Computed values

HSE06 predicts that rhombohedral Ag1 Au3 S2 (space group No. 166) has a computed E_g (direct) of 2.49 eV.

r2SCAN predicts that tetragonal Ag1 I2 Na1 (space group No. 123) has a computed E_g (direct) of 2.54 eV.

r2SCAN gives SrAlF5 (space group C2/c) a density of 3.42 g/cm^3 and a cohesive energy of 5.41 eV per atom.

PBE predicts that BiAsO4 (space group P21/m) has a volume per atom of 15.8 Å³ per atom. In experiments on BiAsO4 (P21/c), the volume is 13.35 Å³/atom (diffraction).

HSEsol predicts that hexagonal Be1 Na1 P1 (space group No. 187) has a formation energy per atom of -0.51 eV per atom.

r2SCAN+rVV10 predicts that orthorhombic potassium metatitanate (space group No. 63) has a net spin moment of 0.00 μB per atom.

r2SCAN+rVV10 gives hexagonal copper(I) bromide (space group No. 194) a density of 5.59 g/cm^3, an energy above the lowest-energy combination of other phases of 89 meV atom⁻¹ and a cohesive energy of 3.07 eV per atom. In the lab, CuBr (F-43m) shows a cohesive energy of 2.9 eV per atom. In the lab, CuBr (γ, F-43m) shows a density of 5.137 g/cm³ (289 K, pycnometry).

r2SCAN predicts that MgOs2O6 (space group P312) has a density of 9.00 g/cm^3, an energy above the lowest-energy combination of other phases of 55 meV atom⁻¹, a cohesive energy of 5.41 eV per atom and a total density of states (TDOS) at E_F of 0.05 per eV per atom.